Computed values

Br9 Cs3 Tb2 in #167 / r2SCAN+rVV10 / V/N: 36.2 A^3/atom [lab value: volume = 36.05 Å³/atom (diffraction)]
double perovskite Mn2FeSbO6 / r2SCAN+U / K0: 186 GPa
Al4 As4 Cd1 S1 in #160, point defect V(S)× / r2SCAN+rVV10 / net moment change per monovacancy (ΔM_vac): 0.00 Bohr magnetons
Sc3 Si4 Tb2 in #14 / r2SCAN / average formation energy E_f for a vacancy set: 1.81 eV
In4Se in I4/m / r2SCAN+rVV10 / magnetization M: 0.00 μ_B/atom
Ag4 Ba3 Sr1 in #6, (2 0 -1)-oriented surface / r2SCAN / specific surface energy: 0.46 J/m²
O2 Sr1 Tl1 in #65, (2 0 1)-oriented surface / r2SCAN / ionisation energy: 3.32 eV
Ba1 O6 Pb1 Si2 in #4 / r2SCAN / V/N: 15.8 A^3/atom [lab value: Ba1 O6 Pb1 Si2 (Cmcm): volume = 15.51 Å³/atom (296 K, diffraction)]
Cs2 F4 O2 Te1 in #139 / G0W0 from r2SCAN / calculated G₀W₀ gap: 7.20 eV
corundum-type Ga2O3 / DD-r2SCANH with spin-orbit coupling / offset of the lowest direct gap above the band gap computed with DD-r²SCANH: 0.24 eV
Nb5 Sb4 in #87, (1 1 0)-oriented surface / r2SCAN (remark: on (110), next to Nb) / r2SCAN energy of H2O fragments coadsorbed on neighboring sites: -0.69 eV
O15 P4 Ta2 in #4 / r2SCAN / density ρ: 4.10 g/cm3 / formation energy with respect to competing phases: 39 meV atom⁻¹ / E_coh: 5.97 eV/atom
MgGeP2 in I-42d, Fe on Ge's site / r2SCAN, against HSE06's band edges / donor level below the CBM: 1.73 eV / acceptor level above the VBM: 0.68 eV / depth of the deepest CTL from the closest band edge: 0.68 eV / defect-related photoluminescence (PL) peak energy: 1.26 eV / defect capture barrier Eb (classical): 2.36 eV
Au1 Mg1 in #160, spin polarization neglected / r2SCAN / formation energy per atom: -0.58 eV/atom
Br5 C2 Sc4 in #12 / r2SCAN+rVV10 / elongation of the equilibrium crystal habit: 1.98 / flatness of the crystal's equilibrium form: 1.189 / area fraction of the dominant facet family in the Wulff shape: 41 % / weighted surface energy of the Wulff shape: 0.37 J/m² / formation energy at a particle size of 5 nm: -1.415 eV/atom / Wulff crystal sphericity: 0.79
schafarzikite-type NiSb2O4 / r2SCAN+U+rVV10 / density ρ: 5.86 g/cm3 / formation energy with respect to competing phases: -24 meV atom⁻¹